| Compound | Symmetry | Case | lab value | Method | Calculated band gap [eV] |
|---|---|---|---|---|---|
| In2AlGa3P6 | #1 | - | - | r2SCAN | 1.91 |
| In3GaNAs3 | #38 | - | - | r2SCAN | 0.00 |
| VRu | #123 | - | VRu (CsCl type, Pm-3m): band gap 0 eV (a metal, no gap) | HSE06 | 0.00 |
| GaAl2N3 | #139 | biaxially strained by -1.6% in the (001) plane | GaAl2N3 (alloy, P63mc): band gap 4.87 eV (film, optical transmittance and reflectance) | HSE06 | 4.02 |
| YCuHfS4 | #74 | - | - | PBE0+SOC | 1.65 |
| YScZn2 | #123 | - | - | PBEsol | 0.00 |
| Nb2VMo | #216 | - | - | LDA | 0.00 |
| wurtzite CdS | #186 | biaxially strained by +1.5% in the (11-20) plane | unstrained CdS (P63mc): band gap 2.42 eV | B3PW91 | 2.19 |
| BeZn4Se2Te3 | Cm | at 3 GPa | - | GW (G0W0@HSE06) | 2.87 |
| CdMg3S2Te2 | Pm | -1.5% biaxial strain in the (001) plane | - | HSE06 | 1.80 |
| SiO2 | #122 | uniaxial strain ε = +2% along [110] | unstrained SiO2 (hexagonal, P3121): band gap 8.9 eV (direct) | r2SCAN+D3(BJ) | 6.60 |
| Rb3TeH | #221 | - | - | RS-DDH | 4.08 |